Calculated properties

CoGeSb (space group Pbca) was studied in DFT-PBE, where its total magnetic moment per atom equals 0.00 μ_B/atom. In1 Ni2 Sb1 (space group P21) was studied in DFT (r2SCAN), where its volume per atom equals 16.3 A^3/atom. Within PET-OMAD-S (machine-learned potential), C1 N3 Ta1 V2 W1 (space group P3m1) is found to have an elastic stiffness c44 of 223.2 GPa. calcite-type GaBO3 (biaxially strained by +2% in the (10-10) plane) was studied in DFT (r2SCAN), where its volume per atom equals 8.8 A^3/atom. Experimentally, unstrained GaBO3 (R-3c) has a volume of 8.53 Å³/atom (100 K, diffraction). Within r2SCAN+D3(BJ)-ATM, ordered In0.75Ga0.25Se (space group Cm) (ε = +3.6% along [010], all other strain components zero) is found to have a calculated smallest direct gap of 0.577 eV. Within PBE+SOC, Cu6InBi (space group Pmm2) (+1.2% biaxial strain in the (001) plane) is found to have an electronic DOS in a window of about ±0.2 eV centered on the Fermi energy of 0.295 states/eV per atom. Cd1 Mg1 Ni4 O8 (space group F-43m) was studied in PET-OMat-S (machine-learned potential), where its volume per atom equals 11.0 A^3/atom. Within DFT (LDA), Al2 Ta1 Ti1 (space group C2/m) (remark: without LO-TO splitting) is found to have a maximum zone-center phonon frequency (no LO-TO splitting) of 338 cm⁻¹. Within RPBE, As1 Bi1 Cl1 Cu1 (space group R3m) (under 1 GPa) is found to have a volume per atom of 30.1 A^3/atom. Within r2SCAN+D4, Al4 S2 Se1 Te1 (space group P3m1) is found to have an average electron effective mass of 0.66 m_0. Br2 H1 Na1 Zn1 (space group Pmmm) (under 10 GPa) was studied in DFT-PBEsol, where its lattice constant a equals 3.330 Å, its lattice constant b equals 3.490 Å, its cell length c equals 7.011 Å, its crystallographic density D_x equals 5.078 g cm⁻³, its average nearest-neighbour interatomic distance equals 2.274 Å and its shortest center-to-vertex distance in the Na coordination polyhedron equals 2.907 Å. Within WC, Li1 Pt1 (space group Pm-3m) is found to have a volume per atom of 12.4 A^3/atom. In the lab, Li1 Pt1 (P-6m2) shows a volume of 13.62 Å³/atom (diffraction).